Simulation summary

Task: estimate the DFT-PBE result for the (11-20) surface of Al2NP (P3m1) (5.2 Å film).
Answer: conduction band minimum below the vacuum level 3.96 eV

Q: What does DFT (LDA) give for a freestanding sheet of HfSSe (Cm) (2 layers thick) (remark: doubtful)?
A: The conduction band minimum below the vacuum level is 5.36 eV.

Q: What does DFT-PBE give for the Cd2MgSeTe2 (11-20) surface (P3m1) (t_film = 9.1 Å)?
A: The conduction band minimum below the vacuum level is 4.04 eV.

Q: What does DFT-PBEsol give for a sheet of Bi4Sb2Te9?
A: The conduction band minimum below the vacuum level is 4.41 eV.

Task: estimate the DFT-PBE result for a (110)-oriented slab of LiAlF4 (ca. 9 Å thick, outermost fluorine exchanged for bromine).
Answer: conduction band minimum below the vacuum level 2.71 eV

Q: What does DFT-PBE give for the (11-20) surface of In4AlP2As3 (R3m) (8.5 Å film)?
A: The conduction band minimum below the vacuum level is 4.00 eV.

Task: estimate the DFT-PBE result for the Al2AsSb (11-20) surface (P3m1) (t_film = 6.3 Å).
Answer: conduction band minimum below the vacuum level 4.49 eV

Task: estimate the DFT (LDA) result for a freestanding sheet of CdSn5O6 (Pm) (2 layers thick) (remark: doubtful).
Answer: conduction band minimum below the vacuum level 3.73 eV

Q: What does HSE03 give for the Ge2STe (010) surface (Cm) (t_film = 17.9 Å)?
A: The conduction band minimum below the vacuum level is 4.01 eV.

Task: estimate the optB88-vdW result for the GaN (10-10) surface (t_film = 8.4 Å).
Answer: conduction band minimum below the vacuum level 4.33 eV
When it is measured, the electron affinity is 4.06 eV ((10-10) face, scanning tunnelling spectroscopy in vacuum).

Task: estimate the DFT (r2SCAN) result for the ScAlO3 perovskite (001) surface (t_film = 9.9 Å).
Answer: conduction band minimum below the vacuum level 2.60 eV

Task: estimate the PBE+D3(BJ) result for the MgO (110) surface (t_film = 9.0 Å).
Answer: conduction band minimum below the vacuum level 2.64 eV
When MgO (rocksalt, Fm-3m) is measured, the electron affinity is 0.85 eV (300 K).

Q: What does DFT-PBE give for a (110) film of BP (about 10 Å thick, with As for the outermost P)?
A: The conduction band minimum below the vacuum level is 4.70 eV.

Task: estimate the RPBE result for the (11-20) surface of CdZnS2 (P3m1) (3.9 Å film).
Answer: conduction band minimum below the vacuum level 3.19 eV

Q: What does DFT (r2SCAN) give for the (100) surface of PdSeS (Pca21) (8.8 Å film)?
A: The conduction band minimum below the vacuum level is 4.65 eV.

Q: What does TPSS give for a (001)-oriented slab of ZrTiO4 (t_film ≈ 8 Å, surface ∥ parent {001}_tet, Se replacing the outermost O)?
A: The conduction band minimum below the vacuum level is 5.18 eV.

Task: estimate the DFT (LDA) result for a freestanding sheet of WS2 (P6_3/mmc) (4 layers thick).
Answer: conduction band minimum below the vacuum level 4.31 eV
As measured, WS2 (R3m) has an electron affinity of 3.62 eV (film, 1 layer, inverse photoemission with UPS).

Q: What does DFT (r2SCAN) give for the α-quartz GeO2 (0001) surface (P3_221) (t_film = 9.6 Å)?
A: The conduction band minimum below the vacuum level is 4.62 eV.

Task: estimate the AM05 result for the MgCd2HgSe4 (010) surface (Cm) (t_film = 6.4 Å).
Answer: conduction band minimum below the vacuum level 3.97 eV

Task: estimate the HSE06+D4 result for the CdHgTe2 (11-20) surface (P3m1) (t_film = 9.2 Å).
Answer: conduction band minimum below the vacuum level 3.73 eV

Q: What does PBE0@PBE give for the Sr2MgH6 (10-10) surface (P-3m1) (t_film = 14.1 Å)?
A: The conduction band minimum below the vacuum level is 0.71 eV.

Task: estimate the PBEsol+D3(BJ) result for a sheet of BiSb5Te9 (Cm) (2 layers).
Answer: conduction band minimum below the vacuum level 4.34 eV

Q: What does DFT (r2SCAN) give for the α-LiAlO2 (11-20) surface (R-3m) (t_film = 8.5 Å)?
A: The conduction band minimum below the vacuum level is 2.00 eV.

Task: estimate the WC result for the SiGe2N4 (010) surface (P2_1/m) (t_film = 4.5 Å).
Answer: conduction band minimum below the vacuum level 5.39 eV

Task: estimate the DFT-PBE result for the Ga2AlSb3 (11-20) surface (P3m1) (t_film = 6.6 Å).
Answer: conduction band minimum below the vacuum level 4.59 eV

Q: What does TPSS give for a (100)-oriented slab of ZrO2 (ca. 10 Å thick, outermost oxygen exchanged for sulfur)?
A: The conduction band minimum below the vacuum level is 5.13 eV.

Q: What does PBE0@PBE give for the 3C-SiC (110) surface (H-terminated 6.2 Å slab)?
A: The conduction band minimum below the vacuum level is 2.07 eV.

Task: estimate the DFT (LDA) result for the orthorhombic perovskite CaMnO3 (100) surface (t_film = 5.4 Å) (remark: not the ground state).
Answer: conduction band minimum below the vacuum level 4.77 eV

Q: What does DFT-PBE give for the (10-10) surface of Al5GaAs6 (P31m) (12.1 Å film)?
A: The conduction band minimum below the vacuum level is 3.98 eV.

Q: What does HSE06@PBE give for the ZnSnO3 (100) surface (C2/m) (t_film = 19.0 Å)?
A: The conduction band minimum below the vacuum level is 5.35 eV.

Q: What does optB86b-vdW give for a freestanding sheet of InS?
A: The conduction band minimum below the vacuum level is 4.83 eV.

Q: What does HSE06@PBE give for the Li2GaAlO4 (010) surface (C2/m) (t_film = 4.3 Å)?
A: The conduction band minimum below the vacuum level is 2.94 eV.